Calculated properties

Compound & Symmetry & Theory & Remark & Result & observed \\
\hline
tetragonal BiOI & P4/nmm & r2SCAN & - & density 7.57 g/cm³; energy above competing phases -26 meV/atom; cohesive energy 3.17 eV/atom & density = 7.922 g/cm³ (tetragonal, 298 K) \\
WMoS4 & P-6m2 & HSE06+D3 & - & calculated least direct gap 2.08 eV; calculated band gap with spin-orbit coupling 1.19 eV; density 6.76 g/cm³; energy above competing phases 0 meV/atom & WMoS4 (alloy, P63/mmc): smallest direct gap = 1.92 eV (80 K, reflectance), band gap = 1.4 eV (photoluminescence at ambient conditions) \\
NaAu(CN)2 & R-3m & r2SCAN & - & density 4.48 g/cm³; energy above competing phases 133 meV/atom; cohesive energy 4.99 eV/atom & - \\
KSb(PO$_{4}$)$_{2}$ & R$\bar{3}$ & r²SCAN+rVV10 & without LO-TO splitting & highest zone-center phonon 1294 cm⁻¹ & - \\
LuZnPO & R$\bar{3}$m & r²SCAN with independent particles and r²SCAN's gap & - & electronic permittivity by independent particles 8.40; spread of the onset of absorption between polarisations 0.12 eV & - \\
Zr$_{7}$O$_{9}$F$_{10}$ & Pbam & r²SCAN+rVV10 & without LO-TO splitting & highest zone-center phonon 853 cm⁻¹ & - \\
TlLaCd$_{3}$Se$_{5}$ & P3m1 & DD-r²SCANH with spin-orbit coupling & - & excess of the least direct gap over the band gap by DD-r2SCANH 0.06 eV & - \\
Li2Ge & P-3m1 & PBEsol with the coupling to phonons & - & Sommerfeld coefficient γ 2.25 mJ/(mol K²) & - \\
WSi$_{2}$P$_{4}$ & P6$_{3}$/mmc & an independent-particle absorption spectrum (r²SCAN+rVV10, shifted to HSE06's gap) & - & birefringence at 589 nm 0.140; refractive index at 589 nm 3.71; calculated height of the onset of absorption above the band gap 0.00 eV & - \\
Ti$_{2}$RhIr & P4/mmm & r2SCAN & - & volume 14.8 Å³ per atom & - \\
Th$_{4}$(B$_{12}$O$_{20}$)(PO$_{4}$)$_{4}$ & P$\bar{1}$ & r2SCAN & - & electronic permittivity 2.59; lowest optical vibration at Γ 18 cm⁻¹; highest vibration at Γ, with the longitudinal shift 1595 cm⁻¹ & - \\
TiSeS & P$\bar{3}$m1 & r²SCAN+rVV10 & - & formation energy -1.41 eV per atom & - \\